DFT results

[PBEsol] Zr4Hf4Sc3 [No. 2], neutral vacant Sc site (next to 5 Hf, 2 Sc and 5 Zr), vs. pure elements, 44 atoms/cell: defect formation energy = 2.1 eV
[r2SCAN] In2FeSe4(101) surface [No. 121], slab thickness = 15.4 Å: largest spin moment on one atom = 3.436 μB
[HSE06] ScLaP2, (11-20) surface slab, around 12 Å in thickness, indices relative to the ordered structure's axes: density of states within about 0.2 eV of the Fermi level = 0.067 states/eV per atom
[PBEsol] Ga2AlLi3O6 [No. 12], Zn dopant on a Li site (site 2 of 2), 1 out of 12: substitution energy = 4.4 eV
[LDA] Sn3GeSi2 [No. 119], neutral native Sn interstitial, supercell of 30 atoms: theoretical widest gap near the Fermi level = 0.255 eV, theoretical gap between filled and empty levels = 0.255 eV
[PBEsol] Pd3Co3Fe(010) surface [No. 44], slab thickness = 7.1 Å: mean distance to the nearest neighbour = 2.467 Å, distance between the film's outermost nuclei = 5.712 Å, shortest distance between two atoms = 2.342 Å
[PBEsol] ZnCu6O8 [No. 139], F dopant on an O site, 1 out of 16: substitution energy = -0.7 eV
[TM] TlAt [Fm-3m], neutral Tl-on-At antisite, 32-atom cell, Tl-rich (remark: doubtful: it includes the strain energy of another functional's geometry): defect formation energy = 2.1 eV
[r2SCAN] Be2SrN2(100) surface [No. 140], slab thickness = 11.2 Å: electron affinity = 2.7 eV
[r2SCAN+rVV10] AgFeZr2F11 [C2/m], Lu substituting for Zr, 1 in 4: substitution energy = -0.7 eV
[rev-vdW-DF2] Ga4Au2Sc3(001) surface [No. 12], slab thickness = 7.3 Å: density of states within about 0.2 eV of the Fermi level = 0.564 states/eV per atom
[HSE06] Na2CdBr2Cl2 [Cmmm]: theoretical band gap = 4.2 eV
[PBEsol] Ca2BiTaO6 [R-3], Zr substituting for Bi, 1 in 4 (remark: doubtful): net spin moment of the cell = 0.327 μB, largest spin moment on one atom = 0.036 μB
[PBEsol] Zr4P3S [No. 166], Hf dopant on a Zr site (next to 6 P), 1 out of 16 (remark: doubtful: the cells may differ in a second way, such as a distortion that only some of them made, so their differences needn't come from the stated change): density of states within about 0.4 eV of the Fermi level = 0.440 states/eV per atom
[HSE03] VGaO4(110) surface [No. 63], slab thickness = 13.8 Å: ionization potential = 4.9 eV
[r2SCAN+rVV10+SOC] Al2ZnTi5 [No. 12], Pb dopant on an Al site, 1 out of 8: substitution energy = 1.1 eV
[PET-OMat-S (machine-learned potential)] NiRu3Mo2(11-20) surface [No. 156], slab thickness = 8.1 Å: surface energy = 2.6 J/m²
[r2SCAN+rVV10] eulytite (Bi4Si3O12), Te dopant on a Si site, 1 out of 6: theoretical widest gap near the Fermi level = 3.005 eV, theoretical gap between filled and empty levels = 3.005 eV [experimental value: undoped Bi4Si3O12 (I-43d): optical gap = 4.35 eV (single crystal, transmission cut-off wavelength)]
[HISS] OsLiF6 [No. 148]: theoretical band gap = 4.7 eV
[PBEsol] SnZnAu2Sr(100) surface [No. 119], slab thickness = 11.0 Å: surface energy = 0.8 J/m²
[PBEsol] Pd9Fe2Nb [No. 123], neutral Fe-on-Pd antisite (site 2 of 4), vs. pure elements, 48 atoms/cell (remark: not the ground state): defect formation energy = 0.3 eV
[HISS] CuSrO6I(11-20) surface [No. 149], slab thickness = 10.3 Å: largest spin moment on one atom = 0.856 μB
[BLYP] Hg3SSe2 [No. 36]: volume = 32 Å³ per atom
[PET-OMat-S (machine-learned potential)] Ir3Sc4 [No. 166]: shear modulus (Hill average) = 45.30 GPa, Young's modulus (Hill average) = 121.5 GPa, elastic constant C11 = 189.4 GPa, elastic constant C12 = 95.50 GPa, elastic constant C13 = 102.9 GPa, elastic constant C33 = 166.5 GPa